Calculations on tantalum niobium arsenide (Ta<sub>2</sub>Nb<sub>3</sub>As<sub>5</sub>) (space group #12) (at 6 GPa) with DFT (PBEsol) yield a volume per atom of 17.5 Å³ per atom.

Calculations on indium gallium scandium nitride (In<sub>4</sub>GaScN<sub>6</sub>) (space group #8) with GFN1-xTB (tight binding) yield a volume per atom of 13.8 Å³ per atom.

Calculations on Bi2Te3-type In2Te3 (space group R-3m) with PBE+D3(BJ) yield a volume per atom of 30.0 Å³ per atom. In experiments on In2Te3 (F-43m), the volume is 35.18 Å³/atom (diffraction).

With rVV10, we obtain for 2H-MoTe<sub>2</sub> (space group #194) a volume per atom of 26.6 Å³ per atom. Experimentally, MoTe2 (P63/mmc) has a volume of 24.96 Å³/atom (diffraction).

With LAK, we obtain for PbCaFeTaO6 (space group F-43m) (at 6 GPa) a net spin moment of 0.22 μB per atom.

With r2SCAN+D3(BJ), we obtain for δ-MoN (space group #186) a volume per atom of 10.0 Å³ per atom. In experiments on it, the volume is 10.01 Å³/atom (diffraction).

Calculations on HgMg<sub>3</sub>STe<sub>3</sub> (space group #25) (-0.5% uniaxial strain parallel to [100]) with LAK yield a hole conductivity effective mass (directional harmonic mean) of 0.411 m₀.

Calculations on hexagonal TiB<sub>2</sub> with r2SCAN meta-GGA yield an average DOS within approximately ±0.2 eV of the Fermi level of 0.129 states/eV per atom.

With SevenNet-l3i5 (machine-learned potential), we obtain for ZrW3TiC5 (space group R3m) (at 3 GPa) a volume per atom of 10.9 Å³ per atom.

With MACE-MPA-0 (machine-learned potential), we obtain for Si<sub>2</sub>GeSn (space group #8) (-0.5% uniaxial strain parallel to [100]) an energy relative to the unstrained structure of 0.117 meV/atom and a longitudinal stress in uniaxial tension (+) or compression (−) of -0.309 GPa.

With DFT (PBE), we obtain for t-HfO<sub>2</sub> (-1.5% uniaxial strain parallel to [100]) a lattice constant c of 5.273 angstrom, a density of 10.26 g/cc, a mean nearest-neighbour distance of 2.063 angstrom, a shortest Hf nearest-neighbour distance of 2.055 angstrom, a first-shell Hf bond distance (max.) of 2.078 angstrom and an average strain perpendicular to the loading direction of 0.563 %. As measured, unstrained HfO2 (phase not stated) has a density of 10.108 g/cm³ (X-ray diffraction).

Calculations on an atomically thin sheet of molybdenum rhenium selenide (MoReSe<sub>4</sub>) (uniaxial strain of +0.8% in the sheet plane, transverse to the shortest primitive vector) with DFT (PBE) yield an a-axis lattice constant of 3.238 angstrom, a cell length b of 5.833 angstrom, a mean nearest-neighbour distance of 2.525 angstrom, a thickness d from the bottommost to the topmost atom of 3.568 angstrom, a shortest Mo nearest-neighbour distance of 2.539 angstrom and a first-shell Mo bond distance (max.) of 2.615 angstrom.

With DFT-LDA, we obtain for an atomically thin sheet of BN (uniaxial strain ε<sub>xx</sub> = -1.2%, x ∥ shortest lattice vector) (remark: without LO-TO splitting) a highest-frequency Γ mode without LO–TO splitting of 1426 cm-1.

Calculations on SbBN<sub>2</sub> (space group #146) with MACE-MPA-0+D3(BJ) (machine-learned potential) yield a formation energy per atom of -0.40 eV atom⁻¹.

Calculations on C15 Au<sub>2</sub>Na (-1% isotropic strain within the (001) plane) with DFT (PBE) yield a total density of states (TDOS) at E<sub>F</sub> of 0.238 states/eV per atom, an energy relative to the unstrained structure of 1.126 meV/atom and a direction-averaged in-plane stress σ<sub>ip</sub> (positive for tension) of -0.913 GPa.

Calculations on barium manganese antimonide (BaMnSb<sub>2</sub>) (space group #139) (+1% isotropic strain within the (001) plane) with DFT (PBEsol) yield an a-axis lattice constant of 4.422 angstrom, a lattice constant c of 23.77 angstrom, a density of 6.229 g/cc, a mean nearest-neighbour distance of 3.008 angstrom, a shortest Mn nearest-neighbour distance of 2.691 angstrom and a first-shell Mn bond distance (max.) of 2.691 angstrom. Experiment gives unstrained BaMnSb2 (I4/mmm) a = 4.53, c = 24.34 Å (diffraction).